Task: estimate the PBEsol result for Zr incorporated on the Ta sublattice (6-fold site) in tantalum niobium nitride (Ta₂NbN₃) in P6̄2c (1 in every 12 substituted).
Answer: energy of substitution -1.21 eV

Task: estimate the PBE result for Nb incorporated on the Ti sublattice in Ti₂SeS in Imm2 (1 in every 16 substituted) (remark: doubtful: the average over energy may be far from the value at the Fermi level itself, and can even change the other way).
Answer: DOS near EF (about ±0.4 eV) 0.378 states/eV per atom

Task: estimate the r2SCAN+rVV10 result for the (112̄0) surface plane of indium aluminum phosphide (InAlP₂) in R3m (slab thickness = 6.0 Å).
Answer: valence band maximum below the vacuum level 5.70 eV

Q: What does HSE06 give for cadmium mercury telluride (CdHg₃Te₄) in P4̄3m?
A: The calculated band gap is 0.26 eV.

Task: estimate the RPBE result for the (110) surface plane of intermetallic Fe₃Sn in Fm3̄m (slab thickness = 8.4 Å).
Answer: DOS near EF (about ±0.2 eV) 0.837 states/eV per atom, DOS spin polarization near EF -50.54 % and maximum local spin moment 2.570 μB

Task: estimate the PBE result for the (010) surface plane of potassium silver tantalum sulfide (K₂AgTaS₄) in Fddd (slab thickness = 6.8 Å).
Answer: surface energy σ 0.15 J/m^2

Task: estimate the r2SCAN+SOC result for Zn incorporated on the Si sublattice (site 2 of 4) in titanium platinum silicide (TiPt₃Si₄) in Pm (1 in every 16 substituted) (remark: doubtful: it includes the strain energy of another functional's geometry).
Answer: energy of substitution 0.24 eV

Q: What does HSE06@PBE give for MgZnSnGeO₆ in R3?
A: The calculated largest energy gap near the Fermi level is 4.198 eV and the calculated E_gap (HOMO-LUMO) is 4.198 eV.

Task: estimate the r2SCAN result for GaAl₃Sb₃As in Pm.
Answer: mean separation ⟨d⟩ between antimony and its 4 closest neighbors 2.657 angstrom and mean separation ⟨d⟩ between arsenic and its 4 closest neighbors 2.512 angstrom

Task: estimate the PBEsol result for the (100) surface plane of WOS in Cmmm (slab thickness = 10.4 Å).
Answer: DOS near EF (about ±0.2 eV) 0.675 states/eV per atom

Q: What does PBE give for trigonal Se in P3₂21 (remark: doubtful: it relaxed to a cell whose proportions differ from the given one's by over 8%)?
A: The calculated largest energy gap near the Fermi level is 0.882 eV and the calculated E_gap (HOMO-LUMO) is 0.882 eV.
Experiment gives it a band gap of 1.8 eV (hexagonal selenium, quoted experimental value).

Q: What does PBEsol give for a neutral Al vacancy defect (site 1 of 2) in scandium aluminum nitride (Sc₅Al₃N₈) in Cmm2 (simulation box of 32 atoms)?
A: The mean radial shift ⟨Δr⟩ of the defect's first neighbours (negative if inward) is 0.152 angstrom and the max. displacement of host atoms is 0.178 angstrom.

Q: What does SCAN give for Ge incorporated on the P sublattice in Al₂NP in R3̄m (1 in every 7 substituted)?
A: The DOS near EF (about ±0.4 eV) is 0.179 states/eV per atom.

Task: estimate the WC result for the (0001) surface plane of intermetallic Mn₃Ir in P6₃/mmc (slab thickness = 6.0 Å) (remark: doubtful: it includes the strain energy of another functional's geometry).
Answer: surface energy σ 3.16 J/m^2

Q: What does HSE06@PBE give for the (0001) surface plane of tin oxide (SnO₂) in P3₁21 (slab thickness = 10.6 Å)?
A: The valence band maximum below the vacuum level is 8.88 eV.
In experiments on SnO2 (P42/mnm), the ionisation energy is 8.6 eV.

Task: estimate the revPBE result for the (101̄0) surface plane of Mg₆SeTe₅ in P3̄m1 (slab thickness = 10.7 Å) (remark: doubtful: it includes the strain energy of another functional's geometry).
Answer: surface energy σ 0.55 J/m^2